First-principles data

1. ReSeTe, sheet: PBE (remark: without LO-TO splitting) highest-frequency Γ mode without LO–TO splitting 249 cm⁻¹
2. cubic mercury telluride (F$\bar{4}$3m), at 1 GPa: Stillinger-Weber (force field) (remark: without LO-TO splitting) highest-frequency Γ mode without LO–TO splitting 175 cm⁻¹ [expt.: HgTe (zinc blende, F-43m): highest zone-centre phonon = 116 cm⁻¹ (film, 1.5 K, resonant Raman scattering)]
3. strontium nitride iodide (R$\bar{3}$m): PBE (remark: without LO-TO splitting) highest-frequency Γ mode without LO–TO splitting 337 cm⁻¹
4. TaMoN$_{2}$ (P6$_{3}$/mmc): MACE-MPA-0 (machine-learned potential) (remark: without LO-TO splitting) highest-frequency Γ mode without LO–TO splitting 523 cm⁻¹
5. Sn$_{2}$GeSeTe$_{2}$ (P3m1): PET-OMat-S (machine-learned potential) (remark: without LO-TO splitting) highest-frequency Γ mode without LO–TO splitting 157 cm⁻¹
6. ordered Sc$_{0.375}$In$_{0.25}$Al$_{0.375}$N (Cm): PET-OMat-S (machine-learned potential) (remark: without LO-TO splitting) highest-frequency Γ mode without LO–TO splitting 681 cm⁻¹
7. Li2NiAlO4 (C2/m): SevenNet-l3i5 (machine-learned potential) (remark: without LO-TO splitting) highest-frequency Γ mode without LO–TO splitting 583 cm⁻¹
8. Al$_{3}$P$_{2}$As (P3m1): GFN1-xTB (tight binding) (remark: without LO-TO splitting) highest-frequency Γ mode without LO–TO splitting 414 cm⁻¹
9. CdZnSc4O8 (F-43m): PBEsol (remark: without LO-TO splitting) highest-frequency Γ mode without LO–TO splitting 648 cm⁻¹
10. Cd$_{3}$PAs (Cmme): MACE-MPA-0 (machine-learned potential) (remark: without LO-TO splitting) highest-frequency Γ mode without LO–TO splitting 244 cm⁻¹
11. Hf$_{3}$Si$_{3}$N$_{8}$ (P$\bar{6}$): PBEsol (remark: without LO-TO splitting) highest-frequency Γ mode without LO–TO splitting 959 cm⁻¹
12. ordered GeS$_{0.5}$Se$_{0.5}$, atomically thin sheet, in-plane ε$_{xx}$ = ε$_{yy}$ = +1%: PBE (remark: doubtful: it relaxed to a cell whose proportions differ from the given one's by over 8%; without LO-TO splitting) highest-frequency Γ mode without LO–TO splitting 301 cm⁻¹
13. NbW3 (Pm-3m): PET-OMat-S (machine-learned potential) (remark: without LO-TO splitting) highest-frequency Γ mode without LO–TO splitting 228 cm⁻¹
14. Hf$_{2}$SnPtS$_{8}$ (P2/m): PET-OMAD-S+D3(BJ) (machine-learned potential) (remark: without LO-TO splitting) highest-frequency Γ mode without LO–TO splitting 336 cm⁻¹
15. GdYN$_{2}$ (P$\bar{6}$m2), at 10 GPa: PET-OMat-S (machine-learned potential) (remark: without LO-TO splitting) highest-frequency Γ mode without LO–TO splitting 454 cm⁻¹
16. Al$_{4}$NPAs$_{2}$ (R3m): PET-OMat-S (machine-learned potential) (remark: without LO-TO splitting) highest-frequency Γ mode without LO–TO splitting 671 cm⁻¹
17. carbon, atomically thin sheet, in-plane ε$_{xx}$ = ε$_{yy}$ = -1.6%: LCBOP (force field) (remark: without LO-TO splitting) highest-frequency Γ mode without LO–TO splitting 1659 cm⁻¹
18. HfSiC2 (Cm): PET-OMAD-S (machine-learned potential) (remark: without LO-TO splitting) highest-frequency Γ mode without LO–TO splitting 818 cm⁻¹
19. ordered Ga$_{0.75}$Al$_{0.25}$As (Pmm2), under biaxial strain of -1% in the (100) plane: PBEsol (remark: without LO-TO splitting) highest-frequency Γ mode without LO–TO splitting 368 cm⁻¹
20. ordered Si$_{0.5}$Ge$_{0.5}$ (I$\bar{4}$m2), [110] axis strained by +3%, remaining dimensions unchanged: MACE-MPA-0 (machine-learned potential) (remark: without LO-TO splitting) highest-frequency Γ mode without LO–TO splitting 397 cm⁻¹ [expt.: Si0.5Ge0.5 (diamond-type random alloy, Fd-3m): highest zone-centre phonon = 490 cm⁻¹ (film, 300 K, Raman scattering)]
21. Sb4S3SeTe2, sheet, +4% uniaxial strain along a shortest lattice vector: PBEsol (remark: without LO-TO splitting) highest-frequency Γ mode without LO–TO splitting 246 cm⁻¹
22. hafnium ditelluride (P$\bar{3}$m1), under biaxial strain of +1% in the (0001) plane: PBE+D3(BJ) (remark: without LO-TO splitting) highest-frequency Γ mode without LO–TO splitting 182 cm⁻¹
23. wurtzite BeO (P63mc), +2.4% biaxial strain in the (10-10) plane, other dimensions held: Tersoff (force field) (remark: without LO-TO splitting) highest-frequency Γ mode without LO–TO splitting 1149 cm⁻¹ [expt.: unstrained BeO (bromellite, P63mc): highest zone-centre phonon = 1097 cm⁻¹ (Raman)]
24. BeCu$_{2}$ (Fd$\bar{3}$m): r2SCAN (remark: without LO-TO splitting) highest-frequency Γ mode without LO–TO splitting 435 cm⁻¹
25. Li$_{2}$SbNbO$_{6}$ (R$\bar{3}$): MACE-MPA-0 (machine-learned potential) (remark: without LO-TO splitting) highest-frequency Γ mode without LO–TO splitting 802 cm⁻¹
26. ordered Mg$_{0.6}$Zn$_{0.4}$S (I4/mmm): r2SCAN (remark: without LO-TO splitting) highest-frequency Γ mode without LO–TO splitting 335 cm⁻¹
27. CSi3 (R3m): GFN1-xTB (tight binding) (remark: without LO-TO splitting) highest-frequency Γ mode without LO–TO splitting 636 cm⁻¹
28. ordered Mo$_{0.5}$W$_{0.5}$S$_{2}$ (P$\bar{6}$m2), +2% equibiaxial strain in (0001), other strain components zero: optB88-vdW (remark: without LO-TO splitting) highest-frequency Γ mode without LO–TO splitting 440 cm⁻¹
29. boron nitride (P6$_{3}$/mmc), under biaxial strain of -0.5% in the (0001) plane: rVV10 (remark: without LO-TO splitting) highest-frequency Γ mode without LO–TO splitting 1358 cm⁻¹ [expt.: unstrained BN (hexagonal, P63/mmc): highest zone-centre phonon = 1370 cm⁻¹ (Lorentz oscillator parameters from literature infrared data)]
30. TiCrB$_{3}$ (Cmcm): SevenNet-0 (machine-learned potential) (remark: without LO-TO splitting) highest-frequency Γ mode without LO–TO splitting 1014 cm⁻¹
31. Th$_{2}$Ag (I4/mcm): PBEsol (remark: without LO-TO splitting) highest-frequency Γ mode without LO–TO splitting 160 cm⁻¹
32. BaAlSi (P$\bar{6}$m2): PET-MAD-S 1.6 (machine-learned potential) (remark: without LO-TO splitting) highest-frequency Γ mode without LO–TO splitting 418 cm⁻¹